According to PBEsol, Cd5MgS6 (P31m, trigonal) has a static dielectric constant κ of 8.9.
According to PET-OMAD-S (machine-learned potential), Ga2NP (P3m1) has a volume per atom of 15.5 Å3/atom.
At the HSE06@PBE level, the point defect As_N in w-AlN (on 1 of 18 sublattice sites) shows a calculated maximum gap around the Fermi energy of 3.868 eV and a calculated HOMO-LUMO energy gap ΔE_HL of 3.868 eV. Experiment gives undoped AlN (wurtzite, P63mc) a band gap of 6.28 eV (300 K).
According to optB88-vdW, a sheet of WSSe (P-3m1) (1 layer) has a calculated minimum direct band gap of 1.817 eV. When WSSe (alloy, P63/mmc) is measured, the optical gap is 1.77 eV (1 layer, micro-photoluminescence peak).
At the PBE level, CuO2Sn (P4/nmm, tetragonal) shows a density of states within about 0.4 eV of the Fermi energy of 0.327 states/eV per atom.
At the PBE level, the (100) surface of Li2Au5 (C2/m) (9.4 Å film) shows a workfunction of 4.15 eV.
At the PBE+D3(BJ) level, the point defect Br_Te (next to 3 Mn) in Bi2MnTe4 (R-3m, rhombohedral) (on 1 of 16 sublattice sites) (remark: doubtful: the moment doesn't fit the electron count, so bands are partly filled on this k-mesh) shows a calculated maximum gap around the Fermi energy of 0.316 eV and a calculated HOMO-LUMO energy gap ΔE_HL of 0.000 eV. Experimentally, undoped Bi2MnTe4 (R-3m) has a band gap of 0.17 eV (single crystal, 30 K, infrared interband onset).
According to r2SCAN+D3(BJ), a two-dimensional crystal of MoS4W (Cm, monoclinic) (N = 2 layers) (remark: doubtful) has an IP of 5.52 eV.